r2SCAN meta-GGA run on LuZr8 (P6/mmm, hexagonal) finished: mean atomic volume = 23.5 Å^3/atom
DFT (PBEsol) run on Ti4InAs3 (P6_3/mmc, hexagonal), (11-20)-plane biaxial strain: +2% finished: mean atomic volume = 18.2 Å^3/atom
r2SCAN meta-GGA run on CaAuIn (Pnma), at 4 GPa finished: mean atomic volume = 22.7 Å^3/atom; vs measured: CaAuIn (Pnma) at ambient pressure: volume 23.72 Å³/atom (diffraction)
optB88-vdW run on IrBiTe (Pmn21) finished: mean atomic volume = 25.9 Å^3/atom